Calculated properties

## HgGaBr4 (P-1), +1.5% biaxial strain in the (001) plane
PET-OMAD-S+D3(BJ) (machine-learned potential) results
average volume per atom: 29.1 A^3/atom

## bismuth orthoniobate (No. 13)
MACE-MPA-0 (machine-learned potential) results
ΔE_f: -2.24 eV atom⁻¹

## Fe3N (P-6m2)
DFT (LDA) results
N(E) within ~0.2 eV of E_F: 1.342 states/eV per atom
avg. Fermi velocity v_F: 2.036 10⁵ m/s
degree of spin polarisation around E_F: 35.14 %
max. atomic spin moment m_s: 1.774 μB
observed: Fe3N (P6322): ordered moment = 2 μB (powder, for Fe, SQUID magnetometry)

## 2H-tantalum(IV) telluride (No. 194)
DFT (LDA) results
remark: doubtful: it includes the strain energy of another functional's geometry
energy difference ΔE with respect to the octahedral 1T phase: -9.39 meV/atom

## Ru2CaSrO6 (No. 123)
WC results
N(E) within ~0.2 eV of E_F: 0.503 states/eV per atom
degree of spin polarisation around E_F: 3.78 %
max. atomic spin moment m_s: 1.199 μB

## PSeCl (No. 11)
DFT (LDA) results
k at 193 nm: 2.067

## trigonal elemental selenium
DFT (LDA) results
remark: doubtful: it relaxed to a cell whose proportions differ from the given one's by over 8%
lowest zone-center optical phonon frequency (negative if imaginary): 134.8 cm^-1

## Na2SiS3 (No. 12)
HSE12s results
computed direct gap E_g,dir: 3.651 eV

## Sc2SbSe (No. 59)
HSEsol results
N(E) within ~0.2 eV of E_F: 0.364 states/eV per atom

## Ga2B6N5P3 (No. 156)
MACE-MPA-0 (machine-learned potential) results
ΔE_f: -0.28 eV atom⁻¹

## Ir2AlHf (No. 225)
AM05 results
N(E) within ~0.2 eV of E_F: 0.888 states/eV per atom
avg. Fermi velocity v_F: 3.282 10⁵ m/s

## TiCaSe3 (No. 221)
DFT-r2SCAN results
reflectance (589 nm): 62.42 %
RI at 589 nm: 2.062
k at 589 nm: 3.546
RI at 193 nm: 1.618
k at 193 nm: 1.071

## Al2Co8MoW (No. 156)
SevenNet-l3i5 (machine-learned potential) results
ΔE_f: -0.12 eV atom⁻¹

## Au2MnLi (No. 225), spins parallel
DFT-r2SCAN results
magnetic moment: 1.08 μB/atom

## VTiCSi (No. 164), -0.8% uniaxial strain along [0001]
HSE12s results
average volume per atom: 11.7 A^3/atom

## ordered CoGa0.75Al0.25 (No. 166)
DFT-PBEsol results
ΔE_f: -0.41 eV atom⁻¹

## Al3Cu6NbTi2 (No. 123), -0.5% biaxial strain in the (001) plane
DFT-PBEsol results
magnetic moment: 0.09 μB/atom

## CuNCO (No. 8), +1.2% uniaxial strain along [010]
DFT-PBEsol results
computed direct gap E_g,dir: 2.668 eV

## Zn3GeO4 (No. 1)
SevenNet-0 (machine-learned potential) results
average volume per atom: 14.9 A^3/atom

## Ge3Cl8 (No. 219), at 4 GPa
vdW-DF3-opt2 results
computed direct gap E_g,dir: 3.516 eV

## Co2Ir3 (No. 65)
DFT-PBEsol results
bulk modulus: 312 GPa

## PdNb2 (No. 69)
rev-vdW-DF2 results
N(E) within ~0.2 eV of E_F: 0.720 states/eV per atom
avg. Fermi velocity v_F: 4.962 10⁵ m/s
Voigt–Reuss–Hill shear modulus: 65.49 GPa
Hill Young's modulus E_H: 176.4 GPa
Poisson's ratio ν_H in the Hill approximation: 0.347
v_L (polycrystal): 5.406 km/s

## AuRhO2 (R-3m)
DFT-PBEsol results
lowest zone-center optical phonon frequency (negative if imaginary): 107.1 cm^-1
threshold energy for strong absorption (10 per micrometer): 1.216 eV
reflectance (589 nm): 39.24 %
RI at 589 nm: 3.064
k at 589 nm: 1.911
k at 193 nm: 1.307

## AlMoO2 (No. 166), at 16 GPa
DFT-r2SCAN results
average volume per atom: 10.3 A^3/atom